Simulation summary

TiNBr (R-3m), -0.75% biaxial strain in the (0001) plane by r2SCAN+D3(BJ) -> hole effective mass (harmonic mean over directions) 0.997 m_0, strain energy 1.495 meV/atom, average of the two in-plane principal stresses (tension taken as positive) -1.867 GPa
LiSr2AuO4 (P4/mmm), +2% biaxial strain in the (001) plane, other dimensions held by PBEsol -> calculated band gap E_g 1.27 eV
tetragonal Nb₂MoPt (P4/mmm) by PBEsol (remark: without LO-TO splitting) -> top zone-centre optical mode 237 cm-1
monoclinic C₂H₇NS (Cc), under an applied pressure of 1.5 GPa by HSE06+D3 -> atomic volume 8.7 Å^3/atom; vs experiment: C2H7NS (Cc) at ambient pressure: volume = 9.54 Å³/atom (193 K, diffraction)
hexagonal Sr₂AuCuP₂ (P6̄m2), using the Sr₂NiCuP₂ cell parameters by PET-OMat-S (machine-learned potential) -> C44 42.39 GPa, polycrystalline Poisson's ratio ν (Hill average) 0.287, v_L (polycrystal) 4.899 km/s, transverse wave speed c_T in a polycrystalline solid 2.677 km/s, elastic Debye temperature θ_D 324.6 K
tetragonal BaAgZn₆ (P4/mmm) by r2SCAN -> atomic volume 20.5 Å^3/atom
rhombohedral Sc₂AlB₂N₅ (R3m), under an applied pressure of 1.5 GPa by r2SCAN -> calculated band gap E_g 0.00 eV
tetragonal Co₄Cu₅ (I4/mmm), using the Pd₄Cu₅ cell parameters by PBEsol -> average nearest-neighbor distance 2.583 Å, ⟨d_NN⟩ (Co site, 12-fold coordination) 2.629 Å
trigonal NbSn₂S₅Se (P3m1), [112̄0] axis strained uniaxially by -0.75% by PBEsol+DMFT -> largest screened d-shell local moment in the paramagnetic phase 0.234 μB, max. d-shell μ_inst 1.698 μB, ratio of the quasiparticle effective mass to the band mass 1.168
tetragonal Sr₂Pd₄ZnPb₃ (P4̄m2) by PBEsol -> atomic volume 23.3 Å^3/atom
trigonal La₃YSc₂O₉ (P3m1) by r2SCAN -> enthalpy of formation -3.68 eV atom⁻¹
Y3FeIn (Pm-3m) by r2SCAN -> lowest zone-centre optic mode frequency (negative when imaginary) 62.17 cm-1
hexagonal NbMo₃Co₃ (P6̄m2) by r2SCAN -> cell parameter a 4.776 Å, lattice parameter c 4.757 Å, crystal density 9.852 g/cm^3, average nearest-neighbor distance 2.463 Å, shortest Nb nearest-neighbour distance 2.757 Å, longest Nb–neighbour distance in the first coordination sphere 2.994 Å
tetragonal YGa₂AlN₄ (I4̄) by r2SCAN -> calculated minimum direct band gap 2.954 eV
monoclinic Cd₂Pb₃O₈ (C2/m) by PBE0 -> calculated band gap E_g 2.10 eV
IrPd (I41/amd), on the lattice of IrNi by r2SCAN -> bulk modulus K 585 GPa
cubic CrFe₃S₄ (P4̄3m) by PBEsol+DMFT -> calculated band gap E_g 0.00 eV
tetragonal Na₂TlNbO₄ (I4̄2m), (110) biaxial strain, ε = -1% by HSE06 -> calculated band gap E_g 4.57 eV
tetragonal K₂ZrTaN₆ (P4/mmm), ordering with P4/mmm symmetry, 67% of pairs unlike by r2SCAN -> atomic volume 15.0 Å^3/atom
anticotunnite Li₂O, [001] axis strained uniaxially by -1.5% by r2SCAN-L -> hole effective mass (harmonic mean over directions) 1.606 m_0
monoclinic C₄H₉PO₄S (Pc) by r2SCAN+D4 -> effective mass of electrons 2.97 m_0
WZ InAs, (101̄0) biaxial strain, ε = +1.6% by GFN1-xTB (tight binding) -> strain energy 3.317 meV/atom, average of the two in-plane principal stresses (tension taken as positive) 1.200 GPa
tetragonal NaCu₂VS₄ (P4̄2m), [110] axis strained uniaxially by -1.2% by TM (remark: doubtful) -> effective mass of electrons 3.11 m_0
rhombohedral SiNH₆F (R3m) by r2SCAN (remark: doubtful) -> hole effective mass (harmonic mean over directions) 5.720 m_0